| crystal | space group | system | method | remark | highest zone-center phonon [cm-1] | lab value |
|---|---|---|---|---|---|---|
| cassiterite (tin(IV) oxide) | - | at 5 GPa | DFT (PBEsol) | without LO-TO splitting | 764 | SnO2 (rutile, P42/mnm) at ambient pressure: highest zone-centre phonon 782 cm⁻¹ (single crystal, B2g) |
| TiW6 | Fmmm | - | PET-OMAD-S (machine-learned potential) | without LO-TO splitting | 244 | - |
| ScGaN2 | R-3m | on the lattice of ScInN2 | DFT (PBE) | without LO-TO splitting | 512 | - |
| Al2CO | P-6m2 | at 9 GPa | DFT (r2SCAN) | without LO-TO splitting | 822 | - |
| BaTaO3 | Pm-3m | - | PET-OMAD-S (machine-learned potential) | without LO-TO splitting | 561 | - |
| intermetallic RhNiAl$_{2}$ | No. 123 | -3.6% biaxial strain in the (001) plane | DFT (PBE) | without LO-TO splitting | 364 | - |
| K$_{2}$PdPbO$_{4}$ (potassium palladium lead oxide) | No. 119 | - | SevenNet-0 (machine-learned potential) | without LO-TO splitting | 511 | - |
| CuSi$_{2}$ (copper silicide) | No. 140 | - | PET-OMat-S (machine-learned potential) | without LO-TO splitting | 304 | - |
| In$_{2}$AlN$_{3}$ (indium aluminum nitride) | No. 44 | -1.2% uniaxial strain along [001] | SevenNet-l3i5+D3(BJ) (machine-learned potential) | without LO-TO splitting | 680 | - |
| SnPbSe$_{2}$ (tin lead selenide) | No. 166 | -1.2% biaxial strain in the (10-10) plane | DFT (PBE) | without LO-TO splitting | 139 | - |
| ordered AlSe$_{0.75}$S$_{0.25}$ | No. 156 | - | DFT (LDA) | without LO-TO splitting | 473 | - |
| CSi9 | Imm2 | - | PET-OMAD-S (machine-learned potential) | without LO-TO splitting | 719 | - |
| HfSiC2 | P63mc | at 10 GPa | DFT (PBEsol) | without LO-TO splitting | 885 | - |
| RbCl | Pm-3m | +3% biaxial strain in the (111) plane, other dimensions held | DFT (PBE) | without LO-TO splitting | 79 | RbCl (Fm-3m): highest zone-centre phonon 118 cm⁻¹ (film, far-infrared transmission) |
| PbSrHf$_{2}$O$_{6}$ (lead strontium hafnium oxide) | No. 25 | - | DFT (PBE) | without LO-TO splitting | 734 | - |
| RuFe3Si4 | R3 | +1% biaxial strain in the (0001) plane, other dimensions held | PET-OMat-S (machine-learned potential) | without LO-TO splitting | 450 | - |